Simulation summary

According to PET-OMat-S (machine-learned potential), InBiSb2Te6 (No. 44) has a ΔEf of -0.10 eV atom⁻¹. According to r2SCAN+D3(BJ), C7H3ClN2O2 (No. 2) (at 1.5 gigapascals) has a calculated direct band gap of 2.842 eV. According to PBEsol, Hg4KRbCs6P4 (No. 8) has an atomic volume of 46.0 Å^3/atom. At the PBEsol level, Cu7Ni5 (No. 156) (-2.4% (0001) biaxial strain) shows a magnetic moment of 0.14 μB per atom. According to PBEsol, CsCl-type InRh (No. 221) (uniaxial [111] strain of +1.5%, laterally clamped) has an electronic DOS in a window of about ±0.2 eV centered on the Fermi energy of 0.618 states/eV per atom, an average Fermi velocity of 3.779 10⁵ m/s, a strain energy of 2.959 meV/atom and a uniaxial normal stress (compression negative) of 4.010 GPa. According to PBEsol, FePbIn2Cl6 (No. 148) (uniaxially strained by -2.4% along [11-20]) (remark: doubtful) has an electronic DOS in a window of about ±0.2 eV centered on the Fermi energy of 0.752 states/eV per atom. At the PBEsol level, Sc4BP2 (No. 139) shows an electronic DOS in a window of about ±0.2 eV centered on the Fermi energy of 0.605 states/eV per atom. According to rVV10, MoV2Ge2 (No. 127) (+2% (110) biaxial strain, out-of-plane dimension fixed) has an electronic DOS in a window of about ±0.2 eV centered on the Fermi energy of 0.965 states/eV per atom. At the MS-B86bl level, Bi2FePdSr (No. 22) shows an electronic DOS in a window of about ±0.4 eV centered on the Fermi energy of 0.533 states/eV per atom and a largest on-site spin moment of 2.711 μ_B. At the PET-OMat-S (machine-learned potential) level, TiRuIr2Si5 (P3m1) shows an atomic volume of 15.9 Å^3/atom. According to r2SCAN, HgCd3Se4 (No. 6) (-2.4% (100) biaxial strain) has a strain energy of 9.304 meV/atom and a mean biaxial stress (tension positive) of -2.044 GPa. According to HSE06, TiCoCuAl (F-43m) has a calculated band gap of 0.00 eV. According to r2SCAN, spinel Ni2GeO4 has an atomic volume of 9.9 Å^3/atom. According to HSE06, PdBa2O2F2 (No. 139) (remark: doubtful) has a calculated direct band gap of 1.733 eV. According to r2SCAN+rVV10, Sc4RuPd2Zn (R-3m) has an atomic volume of 17.4 Å^3/atom. At the HSE06 level, AsNO (No. 9) shows a calculated direct band gap of 4.843 eV, a GH of 30.77 GPa, a polycrystalline Young's modulus (Hill) of 74.90 GPa, a ν (Hill average) of 0.217, a polycrystalline longitudinal sound velocity of 4.723 km s⁻¹ and a polycrystalline shear wave velocity of 2.840 km s⁻¹. At the r2SCAN+D3(BJ) level, InLuCl2Br4 (No. 5) shows a calculated direct band gap of 3.335 eV. According to HSE06, Sn4LaCa (No. 216) has an atomic volume of 28.8 Å^3/atom. At the HSE06 level, ZnMnZr2 (No. 123) (at 5 gigapascals) shows a calculated band gap of 0.00 eV. At the BEEF-vdW level, Pd3V (No. 221) (uniaxially strained by +3% along [001]) shows a magnetic moment of 0.35 μB per atom. At the HSE06 level, Hf3TiO8 (Pmmm) (at 4.5 GPa) shows a calculated band gap of 3.13 eV. At the r2SCAN level, SnIn2Rh2 (No. 164) shows a C33 of 221.7 GPa, a C44 of 55.81 GPa, a ν (Hill average) of 0.321, a polycrystalline longitudinal sound velocity of 4.660 km s⁻¹, a polycrystalline shear wave velocity of 2.393 km s⁻¹ and a ΘD (elastic) of 298.4 K. According to PBEsol, Pd3NiCo2 (No. 156) has an atomic volume of 12.7 Å^3/atom. At the r2SCAN level, Ga6Cd4O12S (No. 217) shows a directionally averaged hole effective mass (harmonic mean) of 0.835 m_e and a median of the energy distribution of optical transitions of 8.388 eV. At the PBEsol level, UOS (No. 129) shows a cell parameter a of 3.740 Å, a lattice parameter c of 6.619 Å, a volumetric mass density of 10.26 g cm⁻³ and a mean nearest-neighbour (NN) spacing of 2.486 Å. When it is measured, a = 3.84, c = 6.68 Å (tetragonal) and the density is 9.644 g/cm³ (tetragonal). According to LAK, TiMoCN (R3m) (remark: doubtful: it includes the strain energy of another functional's geometry) has a ΔEf of -0.77 eV atom⁻¹. According to r2SCAN, BiGd4SbC4 (No. 123) has an electronic DOS in a window of about ±0.2 eV centered on the Fermi energy of 0.318 states/eV per atom, a spin polarization near the Fermi level of -3.26 % and a largest on-site spin moment of 6.941 μ_B. According to LAK, BiNiZr2P (No. 194) has an electronic DOS in a window of about ±0.2 eV centered on the Fermi energy of 0.766 states/eV per atom. According to r2SCAN+D3(BJ), XeF2 (No. 139) (remark: without LO-TO splitting) has a highest Γ-point phonon frequency of 489 cm-1. According to HSE06, Bi2Sn2InTl (No. 7) (remark: doubtful) has an electronic DOS in a window of about ±0.4 eV centered on the Fermi energy of 0.422 states/eV per atom. According to r2SCAN, Ag3AsS4 (No. 31) (-1% (100) biaxial strain) has an atomic volume of 22.3 Å^3/atom. Experimentally, unstrained Ag3AsS4 (Pmn21) has a volume of 22.33 Å³/atom (diffraction). According to HSE06, ZrMgTe2 (No. 194) (at 1 gigapascals) (remark: doubtful) has an average electron effective mass of 0.55 m_e.